Calculated properties

With r2SCAN, we obtain for Y3PtIn3Sn2 (P-62m) a principal EFG component Vzz at the Pt site of -1.88 ×10²¹ V/m² and an EFG asymmetry parameter η at the Pt site of 0.00.

Calculations on NpRbS3 (#221) with r²SCAN+rVV10 yield a plasma frequency of 0.84 eV, a root-mean-square Fermi velocity of 1.66 ×10⁵ m/s, a λ × ρ0 of 145 ×10⁻¹⁶ Ω m² and a charge-current spin polarization Pj of 100 %.

With r2SCAN, we obtain for IrNi3Mg2Si4 (#115) a modulus of the iridium nuclear quadrupole coupling e²Qq/h of 166 MHz and a max. NQR freq. (Ir) of 83.2 MHz.

Measurements on AgTaO7Se2 (Cmcm) find a band gap of 3.55 eV (powder, 295 K, diffuse reflectance). Calculations on AgTaO7Se2 (#63) with GW (G₀W₀@r²SCAN) yield a computed energy gap of 4.61 eV.

With HSE06, we obtain for TiCr2CsO8 (#12) a max abs(m) in Cr atomic spheres of 0.69 μB and a max abs(m) in Ti atomic spheres of 0.12 μB.

Calculations on electron carriers in calcium dodecahydro-closo-dodecaborate (CaB12H12) (#15) with r²SCAN with spin–orbit coupling yield a thermoelectric power at 300 K and a carrier density of 1e+21 cm⁻³ of -27 μV K⁻¹.

Calculations on Ga2Sm3 (#140) with r2SCAN yield an enthalpy of formation of -0.60 eV/atom.

Calculations on LaTeCl (P4/nmm) with HSE06 with spin–orbit coupling yield an undoped electrical conductivity over relaxation time at 600 K of 0.00067 ×10¹⁸ per Ω m s and an undoped electrical conductivity over relaxation time at 900 K of 0.022 ×10¹⁸ per Ω m s.